Simulation summary

When rhombohedral Al$_2$B$_2$N$_3$P in R3m is calculated with PBE+D3(BJ), the lattice parameter a is 2.727 Å, the length of lattice vector c is 35.93 Å, the mass per unit volume is 3.200 g/cm3 and the average nearest-neighbour interatomic distance is 1.721 Å.
When Al3B5N8 in P3m1 (at 3 GPa) is calculated with r2SCAN+D3(BJ), the lattice parameter a is 2.613 Å, the length of lattice vector c is 25.63 Å, the mass per unit volume is 2.708 g/cm3, the average nearest-neighbour interatomic distance is 1.621 Å, the minimum first-shell coordination distance d$_{min}$ of Al is 1.653 Å and the d$_{max}$ from Al to its first coordination shell is 2.022 Å.
When tetragonal PdBi$_2$ (-2.4% biaxial strain in the (001) plane) is calculated with PBE+D3(BJ), the lattice parameter a is 3.293 Å, the length of lattice vector c is 13.07 Å, the mass per unit volume is 12.29 g/cm3, the average nearest-neighbour interatomic distance is 2.960 Å, the minimum first-shell coordination distance d$_{min}$ of Pd is 2.960 Å and the d$_{max}$ from Pd to its first coordination shell is 2.960 Å. In the lab, unstrained PdBi2 (tetragonal beta phase, I4/mmm) shows a = 3.369, c = 12.98 Å (single crystal, X-ray diffraction). In the lab, unstrained PdBi2 (β, I4/mmm) shows a density of 11.87 g/cm³ (X-ray density).
We ran PBE on tetragonal ordered Ba$_{0.5}$Ca$_{0.5}$HfO$_3$ in P4/mmm (at 5 GPa) and found that its lattice parameter a is 4.119 Å, its length of lattice vector c is 8.234 Å, its mass per unit volume is 7.492 g/cm3, its average nearest-neighbour interatomic distance is 2.215 Å and its mean Ca-site bond distance (CN = 12) is 2.872 Å.
We ran PBE+D3(BJ) on tetragonal copper gallium oxide (CuGaO$_2$) in P4mm and found that its lattice parameter a is 3.935 Å, its mass per unit volume is 5.568 g/cm3 and its average nearest-neighbour interatomic distance is 1.996 Å. When CuGaO2 (R-3m) is measured, the density is 6.034 g/cm³ (X-ray).
We ran PBE on CrB-type YSi (-1.2% biaxial strain in the (100) plane) and found that its lattice parameter a is 4.314 Å, its b is 10.43 Å, its length of lattice vector c is 3.791 Å, its mass per unit volume is 4.555 g/cm3, its average nearest-neighbour interatomic distance is 2.713 Å and its minimum first-shell coordination distance d$_{min}$ of Si is 2.478 Å. When YSi (orthorhombic Cmcm) is measured, a = 4.26, b = 10.53, c = 3.83 Å (300 K, powder XRD, on the paper's own axes). When unstrained YSi (BCr type, Cmcm) is measured, the density is 4.54 g/cm³.
We ran PBEsol on orthorhombic Co$_2$NiCu intermetallic in Pmm2 and found that its lattice parameter a is 2.461 Å, its b is 4.059 Å, its length of lattice vector c is 4.254 Å, its mass per unit volume is 9.382 g/cm3, its average nearest-neighbour interatomic distance is 2.447 Å and its minimum first-shell coordination distance d$_{min}$ of Ni is 2.454 Å.
We ran PBEsol on alpha-Si3N4 in P31c (-1% biaxial strain in the (11-20) plane) and found that its lattice parameter a is 7.729 Å, its length of lattice vector c is 5.578 Å, its mass per unit volume is 3.202 g/cm3, its average nearest-neighbour interatomic distance is 1.724 Å, its minimum first-shell coordination distance d$_{min}$ of Si is 1.715 Å and its d$_{max}$ from Si to its first coordination shell is 1.747 Å. Experiment gives unstrained Si3N4 (hexagonal, P31c) a = 7.748, c = 5.618 Å (298 K, hexagonal form with the longer c axis). Experiment gives unstrained Si3N4 (α hexagonal, P31c) a density of 3.18 g/cm³ (theoretical density).
We ran PBE+D3(BJ) on orthorhombic tungsten tin sulfide (WSnS$_4$) in Pmma (+0.5% uniaxial strain along [010]) and found that its lattice parameter a is 11.12 Å, its b is 3.368 Å, its length of lattice vector c is 6.429 Å, its mass per unit volume is 5.943 g/cm3, its average nearest-neighbour interatomic distance is 2.443 Å and its minimum first-shell coordination distance d$_{min}$ of S is 2.360 Å.
When monoclinic lithium silver aluminum oxide (Li$_2$AgAl$_3$O$_6$) in C2/m (-2.4% biaxial strain in the (001) plane) is calculated with PBE, the lattice parameter a is 10.40 Å, the b is 2.805 Å, the length of lattice vector c is 8.719 Å, the mass per unit volume is 4.483 g/cm3, the average nearest-neighbour interatomic distance is 1.980 Å and the minimum first-shell coordination distance d$_{min}$ of Al is 1.860 Å.
We ran PBEsol on trigonal Al$_2$InAs$_2$P in P3m1 and found that its lattice parameter a is 4.047 Å, its length of lattice vector c is 20.03 Å, its mass per unit volume is 4.087 g/cm3 and its average nearest-neighbour interatomic distance is 2.457 Å.
When α-MnSrO$_3$ in P6$_3$/mmc is calculated with PBEsol (remark: not the ground state), the lattice parameter a is 5.422 Å, the length of lattice vector c is 9.060 Å, the mass per unit volume is 5.486 g/cm3, the average nearest-neighbour interatomic distance is 2.048 Å and the minimum nearest-neighbour distance for Mn is 1.873 Å. As measured, it has a = 5.443, c = 9.07 Å (4H).
We ran PBEsol on Nb4CP3 in Pmmm (at 5 GPa) and found that its lattice parameter a is 3.367 Å, its b is 4.861 Å, its length of lattice vector c is 7.035 Å, its mass per unit volume is 6.872 g/cm3, its average nearest-neighbour interatomic distance is 2.347 Å and its minimum first-shell coordination distance d$_{min}$ of C is 2.209 Å.
We ran PBEsol on orthorhombic FeCoPtNi intermetallic in Pmmm and found that its lattice parameter a is 3.583 Å, its b is 3.608 Å, its length of lattice vector c is 3.685 Å, its mass per unit volume is 12.85 g/cm3, its average nearest-neighbour interatomic distance is 2.542 Å and its minimum first-shell coordination distance d$_{min}$ of Co is 2.542 Å.
We ran PBE+U on hexagonal cobalt indium gallium oxide (Co$_2$InGaO$_5$) in P6$_3$/mmc and found that its lattice parameter a is 3.373 Å and its length of lattice vector c is 22.31 Å.
We ran PBE on In3Ga3Al2As8 in P3m1 and found that its lattice parameter a is 4.168 Å, its length of lattice vector c is 27.52 Å, its mass per unit volume is 4.842 g/cm3, its average nearest-neighbour interatomic distance is 2.533 Å, its minimum first-shell coordination distance d$_{min}$ of Ga is 2.503 Å and its d$_{max}$ from Ga to its first coordination shell is 2.541 Å.
We ran r2SCAN on cubic Be$_2$Ta intermetallic in Fd$\bar{3}$m (at 9 GPa) and found that its lattice parameter a is 6.405 Å, its mass per unit volume is 10.06 g/cm3, its average nearest-neighbour interatomic distance is 2.395 Å, its minimum first-shell coordination distance d$_{min}$ of Be is 2.265 Å, its d$_{max}$ from Be to its first coordination shell is 2.265 Å and its ΔV/V$_0$ is -4.669 %. In experiments on Be2Ta (Fd-3m) at ambient pressure, the density is 8.95 g/cm³. In experiments on Be2Ta (MgCu2 type, Fd-3m) at ambient pressure, a = 6.51 Å.
When monoclinic ordered Sn$_{0.5}$Si$_{1.5}$GeC in Pm (at 15 GPa) is calculated with r2SCAN, the lattice parameter a is 4.735 Å, the b is 3.015 Å, the length of lattice vector c is 7.850 Å, the mass per unit volume is 5.516 g/cm3, the average nearest-neighbour interatomic distance is 2.016 Å and the minimum first-shell coordination distance d$_{min}$ of C is 1.815 Å.
When D022 TiAl3 in I4/mmm is calculated with PBE, the lattice parameter a is 3.846 Å, the length of lattice vector c is 8.613 Å, the mass per unit volume is 3.358 g/cm3, the average nearest-neighbour interatomic distance is 2.719 Å, the minimum first-shell coordination distance d$_{min}$ of Al is 2.719 Å and the d$_{max}$ from Al to its first coordination shell is 2.887 Å. In experiments on it, a = 3.854, c = 8.584 Å (DO22, powder diffraction) and the density is 3.369 g/cm³ (D0_22).
When WZrS2Te2 in P-6m2 is calculated with rVV10, the lattice parameter a is 3.381 Å, the length of lattice vector c is 14.23 Å, the mass per unit volume is 7.008 g/cm3 and the average nearest-neighbour interatomic distance is 2.731 Å.
When rhombohedral ordered InGa$_{0.5}$Al$_{0.5}$Se$_3$ in R3 (+1% uniaxial strain along [0001]) is calculated with PBE, the lattice parameter a is 6.734 Å, the length of lattice vector c is 18.54 Å, the mass per unit volume is 5.477 g/cm3, the average nearest-neighbour interatomic distance is 2.614 Å, the minimum first-shell coordination distance d$_{min}$ of In is 2.705 Å and the d$_{max}$ from In to its first coordination shell is 2.934 Å.
We ran PBE on hexagonal tantalum niobium nitride (Ta$_2$NbN$_3$) in P$\bar{6}$m2 and found that its lattice parameter a is 2.952 Å, its length of lattice vector c is 8.676 Å, its mass per unit volume is 12.60 g/cm3 and its average nearest-neighbour interatomic distance is 2.233 Å.
We ran PBE on trigonal HgCd$_2$S$_2$Se in P3m1 (+0.8% biaxial strain in the (0001) plane) and found that its lattice parameter a is 4.311 Å, its length of lattice vector c is 20.79 Å, its mass per unit volume is 5.642 g/cm3, its average nearest-neighbour interatomic distance is 2.613 Å, its minimum first-shell coordination distance d$_{min}$ of Cd is 2.580 Å and its d$_{max}$ from Cd to its first coordination shell is 2.695 Å.
When trigonal ordered In$_{0.25}$Ga$_{0.75}$S in P3m1 is calculated with PBE+D3(BJ), the lattice parameter a is 3.656 Å, the length of lattice vector c is 15.68 Å, the mass per unit volume is 4.138 g/cm3 and the average nearest-neighbour interatomic distance is 2.392 Å.
We ran PBE on monoclinic ordered In$_{0.5}$Ga$_{0.25}$Al$_{0.25}$As in Pm (-1.5% biaxial strain in the (100) plane) and found that its lattice parameter a is 6.984 Å, its b is 4.145 Å, its length of lattice vector c is 7.164 Å, its mass per unit volume is 5.013 g/cm3, its average nearest-neighbour interatomic distance is 2.523 Å and its minimum first-shell coordination distance d$_{min}$ of Al is 2.478 Å.
When alpha-Ti is calculated with PBEsol, the lattice parameter a is 2.901 Å, the length of lattice vector c is 4.589 Å, the mass per unit volume is 4.755 g/cm3, the average nearest-neighbour interatomic distance is 2.840 Å and the minimum nearest-neighbour distance for Ti is 2.840 Å. When it is measured, a = 2.95, c = 4.71 Å (hcp) and the density is 4.51 g/cm³ (hex).
We ran PBE on hexagonal chromium nickel arsenide (CrNiAs) in P$\bar{6}$2m (-1.2% biaxial strain in the (0001) plane) and found that its lattice parameter a is 6.141 Å, its length of lattice vector c is 3.667 Å, its mass per unit volume is 7.721 g/cm3, its average nearest-neighbour interatomic distance is 2.397 Å, its minimum first-shell coordination distance d$_{min}$ of Cr is 2.502 Å and its d$_{max}$ from Cr to its first coordination shell is 2.854 Å. As measured, unstrained CrNiAs (P-62m) has a = 6.102, c = 3.654 Å (diffraction).
We ran PBEsol on cubic gadolinium nitride (GdN) in Fm$\bar{3}$m and found that its lattice parameter a is 4.924 Å, its mass per unit volume is 9.525 g/cm3 and its average nearest-neighbour interatomic distance is 2.462 Å. When it is measured, a = 4.98 Å and the density is 9.1 g/cm³ (cubic, theoretical density).
When rhombohedral ordered In$_{0.5}$Ga$_{0.5}$AlO$_3$ in R3 (-2.4% uniaxial strain along [0001]) is calculated with PBEsol, the lattice parameter a is 5.046 Å, the length of lattice vector c is 13.02 Å, the mass per unit volume is 5.804 g/cm3, the average nearest-neighbour interatomic distance is 1.906 Å, the minimum first-shell coordination distance d$_{min}$ of In is 2.067 Å and the d$_{max}$ from In to its first coordination shell is 2.294 Å.
We ran r2SCAN on rhombohedral lithium silver chloride (LiAgCl$_2$) in R$\bar{3}$m and found that its lattice parameter a is 3.750 Å, its length of lattice vector c is 18.93 Å, its mass per unit volume is 4.012 g/cm3 and its average nearest-neighbour interatomic distance is 2.638 Å.
We ran PBEsol on Ti$_2$LiO$_4$ spinel and found that its lattice parameter a is 8.358 Å, its mass per unit volume is 3.792 g/cm3, its average nearest-neighbour interatomic distance is 1.988 Å, its minimum first-shell coordination distance d$_{min}$ of Li is 1.986 Å and its d$_{max}$ from Li to its first coordination shell is 1.986 Å. When it is measured, a = 8.403 Å (normal spinel, powder x-ray diffraction).
When trigonal SnScGeSbSe$_5$ in P3m1 (+1% biaxial strain in the (0001) plane) is calculated with rVV10, the lattice parameter a is 4.115 Å, the length of lattice vector c is 16.29 Å, the mass per unit volume is 5.236 g/cm3, the average nearest-neighbour interatomic distance is 2.829 Å, the minimum first-shell coordination distance d$_{min}$ of Ge is 2.819 Å and the d$_{max}$ from Ge to its first coordination shell is 2.978 Å.